Task: estimate the DFT (PBE) result for D022 TaAl$_3$.
Answer: a 3.859 Å, lattice parameter c 8.568 Å, mass density 6.819 g/cm³, avg. NN distance r$_{NN}$ 2.728 Å and closest atom–atom distance 2.728 Å
As measured, it has a = 3.84 Å (tI8) and a density of 6.74 g/cm³ (tetragonal, theoretical density).

Q: What does r2SCAN meta-GGA give for a neutral Hf-on-Ta antisite in HfTa3C4 [R-3m] (under +3% of biaxial strain in the (111) plane, 32-atom cell)?
A: The DOS within ~0.4 eV of E$_F$ is 0.298 states/eV per atom.

Task: estimate the PW91 result for rock-salt ZrC(110) (9.9 Å film) (remark: doubtful: it includes the strain energy of another functional's geometry).
Answer: surface energy γ 3.37 J/m^2
Experiment gives ZrC (Fm-3m) a mean surface energy of 0.9 J/m².

Task: estimate the DFT-LDA result for WTi$_5$C$_6$(100) [C2/m, No. 12] (6.4 Å film) (remark: doubtful).
Answer: DOS within ~0.2 eV of E$_F$ 0.342 states/eV per atom

Q: What does PET-MAD-S 1.6 (machine-learned potential) give for Li$_2$AgIn$_2$ [R3m, No. 160]?
A: The atomic volume is 18.9 Å3/atom.

Task: estimate the DFT (PBE) result for a $\mathrm{O_{i}}^{0}$ center in YScSi$_2$O$_7$ [C2, No. 5] (33-atom cell).
Answer: largest displacement of a host atom 0.909 Å

Q: What does optB88-vdW give for Pt$_3$Se$_4$Te$_2$ [P3m1, No. 156]?
A: The DOS within ~0.4 eV of E$_F$ is 0.286 states/eV per atom.

Q: What does DFT (PBEsol) give for ordered In$_{0.5}$Ga$_{0.5}$N(11-20) [P3m1, No. 156] (5.0 Å film)?
A: The calculated bandgap energy is 0.62 eV.
As measured, In0.5Ga0.5N (alloy, wurtzite, P63mc) has a band gap of 1.75 eV (film, 295 K, optical absorption).

Task: estimate the PBE+D3(BJ) result for a two-dimensional structure of NbSe$_2$ [P6$_3$/mmc, No. 194] (1 layer).
Answer: ΔH$_f$ -0.73 eV per atom

Task: estimate the r2SCAN meta-GGA result for BaAu$_5$ [P6/mmm, No. 191].
Answer: DOS within ~0.4 eV of E$_F$ 0.368 states/eV per atom

Task: estimate the PET-OMAD-S (machine-learned potential) result for CuSeS(100) [Pca2$_1$, No. 29] (9.0 Å film).
Answer: surface energy γ 0.25 J/m^2

Q: What does DFT (PBEsol) give for a $\mathrm{Al_{Ga}}^{0}$ center in ordered Nb$_3$Al$_{0.5}$Ga$_{0.5}$ [Pm-3, No. 200] (32-atom cell, from the pure elements)?
A: The defect formation energy is 0.13 eV.